Computed values

compound	space group	system	expt.	method	remark	result
ScV₅Ge₅	C2/m	-	-	DFT-r2SCAN	-	mean atomic volume 14.9 Å³/atom
LiTi₃N₄	Cmmm	-	-	r²SCAN+DMFT at 600 K with no U on the anions, paramagnetic	-	DMFT energy of the lowest plasmon for the most conductive or the average polarisation 1.44 eV
WAlB	Cmcm	-	-	DFT-r2SCAN	-	bulk elastic modulus 245 GPa
SrBi2Te4	R-3m	-	-	r²SCAN+rVV10	-	formation energy per atom -0.74 eV atom⁻¹
GaS2	P-1	-	-	DFT-HSE06	-	calculated band-gap energy 2.15 eV
defect chalcopyrite HgIn2Te4	I-4	-	-	r²SCAN+rVV10	-	highest principal lattice thermal conductivity (LTC) at room temperature from an r2SCAN phonon BTE calculation 1.54 W/mK
Ga₂Sn₂Se₅	Pna2₁	-	-	DFT-r2SCAN	-	lattice contribution to the thermal conductivity along a at room temperature (Boltzmann transport, r2SCAN functional) 0.97 W/mK; lattice contribution to the thermal conductivity along b at room temperature (Boltzmann transport, r2SCAN meta-GGA) 1.13 W/mK; r2SCAN BTE lattice thermal conductivity along c at room temperature 0.93 W/mK; Λ at κ_cum/κ_L = 0.5 (r2SCAN phonon BTE, 300 K) 38.2 nm; isotropic average of the lattice thermal conductivity tensor at room temperature without isotopic disorder (phonon Boltzmann equation, r2SCAN meta-GGA) 1.02 W/mK; four-phonon scattering fraction for heat-carrying modes at room temperature from the Boltzmann transport equation with r2SCAN 11.2 %
CaTiSiO5	C2/c	-	bulk modulus 131.4 GPa (titanite structure, A2/a, isothermal, high-pressure phase, fit to data above 3.6 GPa, K' fixed at 4, high-pressure X-ray diffraction)	r²SCAN+rVV10	-	bulk elastic modulus 140 GPa
Ca₃Ga₄	Immm	-	-	DFT-r2SCAN	-	formation energy per atom -0.55 eV atom⁻¹
LaMg₃Ga₂	C2/m	-	-	a learned potential, Reuss's bound at 300 K, on a structure that the potential relaxed and DFT didn't	-	K_R (300 K, MLIP) 51.4 GPa
Li₂S	Fm3̄m	-	-	HSE06+D3	-	magnetic moment per atom 0.00 μB per atom
AgZn₂GaO₄	I4̄2m	-	-	HSE06, with r²SCAN's spin-orbit correction	-	calculated photodiode band gap 1.60 eV
YMg2In3	Cmmm	-	-	DFT-r2SCAN	-	product λ⟨ω²⟩ of EPC constant and mean square phonon frequency in r2SCAN, with any SOC correction 76 meV²; ω_ln 11.8 meV
GaMoO₃	C2/c	(221̄) slab	-	r²SCAN+U	-	IP 5.19 eV
Y₂NiGe₆	Cmce	-	-	DFT-r2SCAN	-	formation energy per atom -0.59 eV atom⁻¹
perovskite HoScO₃	-	-	HoScO3 (Pnma): band gap 5.95 eV (film, ellipsometry)	DFT-HSE06	4f levels left out	calculated lowest direct bandgap 6.40 eV
chalcopyrite LiGaTe₂	-	-	band gap 2.31 eV (chalcopyrite)	DFT-HSE06	-	calculated lowest direct bandgap 2.56 eV; calculated band gap including spin-orbit coupling 2.21 eV
PbPr₂S₄	I4̄2d	-	-	DFT-HSE06	4f levels left out	calculated lowest direct bandgap 2.96 eV
Al₃Si	Pm3̄m	-	-	DFT-r2SCAN	-	magnetic moment per atom 0.00 μB per atom
MgCN2	R-3m	-	-	DFT-r2SCAN	-	highest principal lattice thermal conductivity (LTC) at room temperature from an r2SCAN phonon BTE calculation 28.91 W/mK
WMo₂NiB₃	Cmcm	-	-	DFT-r2SCAN	-	magnetic moment per atom 0.00 μB per atom
KNb₂S₄	Imm2	wavelength: 1240, thickness: 10	-	r²SCAN, for the best-conducting or the mean polarisation	-	ħω_p of the lowest plasmon (most conductive polarisation or polarisation average) 0.90 eV; photon energy for an interband contribution of 1 to the imaginary permittivity (light polarized along the best-conducting direction or polarization-averaged) 2.14 eV
Ta₂O₅	Pmmn	-	-	DFT-r2SCAN	-	calculated Kane energy parameter of the lowest vertical band-to-band transition 0.00 eV
Li₂BaTe₂	I4/mmm	-	-	r²SCAN+rVV10	-	magnetic moment per atom 0.00 μB per atom
V3P	P42/n	-	-	DFT-r2SCAN	-	bulk elastic modulus 214 GPa
Sr₂Nb₅O₉	P4/mmm	-	-	r²SCAN, intrinsic part, bands filled at 300 K	-	r²SCAN intrinsic SHC for a spin current polarized along its flow direction 12 ħ/e S/cm; intrinsic spin Hall conductivity calculated with r²SCAN -10 ħ/e S/cm
Ag₂ZnIn₂S₅	C222₁	-	-	DFT-r2SCAN	-	mean atomic volume 23.5 Å³/atom
boron subarsenide (B₆As)	-	-	-	DD-r²SCANH with spin-orbit coupling	-	minimum direct energy gap less the fundamental gap with the dielectric-dependent hybrid DD-r²SCANH 0.16 eV
TlAg(SeO₄)₂	C2/m	-	-	DFT-HSE06	-	ε_s 10.8
Ba₂NiRuO₆	P6₃/mmc	-	-	DFT-r2SCAN	-	formation energy per atom -1.98 eV atom⁻¹
ThTc₂Si₂	I4/mmm	-	-	DFT-r2SCAN	-	bulk elastic modulus 158 GPa
CsSmMnSe₃	Cmcm	-	-	DFT-r2SCAN	-	D_calc 4.96 g/cm3; energy relative to the most stable decomposition products -10 meV atom⁻¹